DFT results

crystal; space group; case; measured; functional; remark; result
NaAuBaTeSe; P2; -0.8% uniaxial strain along [010]; -; MACE-MPA-0 (machine-learned potential); -; volume per atom 34 A^3/atom
Sr6S5; No. 12; -; -; HISS; -; theoretical smallest direct gap 0.887 eV
CdSb2PbO6; No. 146; -; -; HSE; without LO-TO splitting; maximum zone-center phonon frequency (no LO-TO splitting) 706 cm-1
AgCuO2; Pmmm; -; AgCuO2 (C2/m): bulk modulus 118.2 GPa (high-pressure X-ray powder diffraction to 36 GPa); r²SCAN; -; bulk modulus K 123 GPa
cubic cesium lead chloride; No. 221; -; volume 35.22 Å³/atom (diffraction); M06-SX; -; volume per atom 37 A^3/atom
ZnZrF6; R-3; -; -; GGA-PBEsol; -; "crystal density 3.463 g/cc; average nearest-neighbor distance ⟨dNN⟩ 2.008 Å"
Mg2TiSe4; Fd-3m; at 1.5 GPa; -; PET-OMAD-S (machine-learned potential); -; volume per atom 23 A^3/atom
Sc2NiAl; P4/mmm; -; -; r²SCAN; -; volume per atom 17 A^3/atom
SrHgSi; P63/mmc; +2.4% uniaxial strain along [0001]; -; SOGGA; -; total energy per atom referenced to zero strain 2.033 meV/atom
RuPd5; No. 189; +1.5% axial strain in the [11-20] direction; -; GGA-PBEsol; -; softest optical mode frequency at q = 0 (negative if unstable) 98.90 cm-1
Ga2S2Se; No. 9; -; -; r²SCAN; -; static dielectric constant ε0 10
anatase titanium dioxide; No. 141; +2% (100) biaxial strain, out-of-plane dimension fixed; unstrained TiO2 (anatase, I41/amd): band gap 3.2 eV (bulk); HSE; -; theoretical bandgap 3.6 eV
ordered CsK0.5Rb0.5AuP; No. 6; -; -; GW (G0W0 from HSE06); -; theoretical bandgap 1.9 eV
RuCu2Al2; No. 156; -; -; PET-MAD-S 1.6 (machine-learned potential); -; volume per atom 14 A^3/atom
half-Heusler TiIrSb; F-43m; -; -; GGA-PBEsol; -; volume per atom 19 A^3/atom
Ba2Sn3O8; C2/m; +1.5% biaxial strain in the (001) plane; -; HSE; -; softest optical mode frequency at q = 0 (negative if unstable) 96.71 cm-1